Calculated properties

Measurements on unstrained Mn5O8 (C2/m) find an ordered moment of 2.4 μB (for Mn, 9 K, neutron powder diffraction). PBEsol gives Mn5O8 (space group C2/m) (+2% biaxial strain in the (001) plane) (remark: doubtful: this method may have relaxed the cell to another structure than the given one) a maximum site-projected spin moment of 4.007 μB, a strain energy of 5.063 meV per atom and a ⟨σ<sub>∥</sub>⟩ (tension positive) of 4.303 GPa.
PBE0 gives hexagonal CePO<sub>4</sub> a maximum site-projected spin moment of 0.977 μB.
PBE gives Cs2Ni2Cl3I3 (space group Cm) (+0.5% uniaxial strain along [001]) a maximum site-projected spin moment of 1.365 μB, a strain energy of 0.061 meV per atom and a uniaxial stress (tension positive) of 0.156 GPa.
r2SCAN gives an atomically thin sheet of CrFeBr<sub>6</sub> a maximum site-projected spin moment of 3.889 μB.